Calculated properties

Task: estimate the PBE result for In5AlN3As3 (Cm) (+1.5% uniaxial strain along [010]).
Answer: average volume per atom 20.8 Å3/atom

Q: What does PBEsol give for hcp Ag?
A: The average volume per atom is 16.7 Å3/atom.
When it is measured, the volume is 17.81 Å³/atom (diffraction).

Q: What does r2SCAN+D3(BJ) give for WMo3S4Te4 (Pm)?
A: The average volume per atom is 21.7 Å3/atom.

Q: What does LDA give for TlAgI2 (P4/mmm)?
A: The average volume per atom is 29.1 Å3/atom.
Measurements on TlAgI2 (I4/mcm) find a volume of 33.30 Å³/atom (diffraction).

Task: estimate the MACE-MPA-0 (machine-learned potential) result for AlN (Fm-3m).
Answer: average volume per atom 8.3 Å3/atom
When AlN (P63mc) is measured, the volume is 10.43 Å³/atom (diffraction).

Task: estimate the r2SCAN result for K2ZrMoO6 (P4/mmm).
Answer: average volume per atom 13.3 Å3/atom

Task: estimate the r2SCAN result for Lu2CdS4 thiospinel.
Answer: average volume per atom 24.3 Å3/atom
Measurements on it find a volume of 23.41 Å³/atom (diffraction).

Task: estimate the MACE-MPA-0 (machine-learned potential) result for WMo (R3) (-2.4% biaxial strain in the (10-10) plane).
Answer: average volume per atom 15.8 Å3/atom

Task: estimate the vdW-DF-C09 result for δ-GaSe.
Answer: average volume per atom 24.4 Å3/atom
Experimentally, it has a volume of 24.41 Å³/atom (diffraction).

Task: estimate the PET-OMat-S (machine-learned potential) result for Mn2Fe3 (Fmmm) (-1.2% uniaxial strain along [010]).
Answer: average volume per atom 11.2 Å3/atom

Q: What does PBEsol give for Na2LiClBr2 (P3m1)?
A: The average volume per atom is 22.6 Å3/atom.

Task: estimate the PBEsol result for SnSi5C6 (C2).
Answer: average volume per atom 11.1 Å3/atom

Task: estimate the EAM (force field) result for Fe3Co8Pd (P2/m) (+1% biaxial strain in the (010) plane).
Answer: average volume per atom 11.7 Å3/atom

Q: What does vdW-DF-cx give for ZnPbO2 (P4mm) (remark: doubtful: it relaxed to a cell whose proportions differ from the given one's by over 8%)?
A: The average volume per atom is 14.9 Å3/atom.

Task: estimate the PET-OMAD-S (machine-learned potential) result for fcc Au (at 16 GPa).
Answer: average volume per atom 15.6 Å3/atom
Experiment gives Au (Fm-3m) at ambient pressure a volume of 16.88 Å³/atom (293 K, diffraction).

Task: estimate the PBE result for InPS4 (I-4) (+3% uniaxial strain along [001]).
Answer: average volume per atom 26.1 Å3/atom
As measured, unstrained InPS4 (I-4) has a volume of 23.87 Å³/atom (diffraction).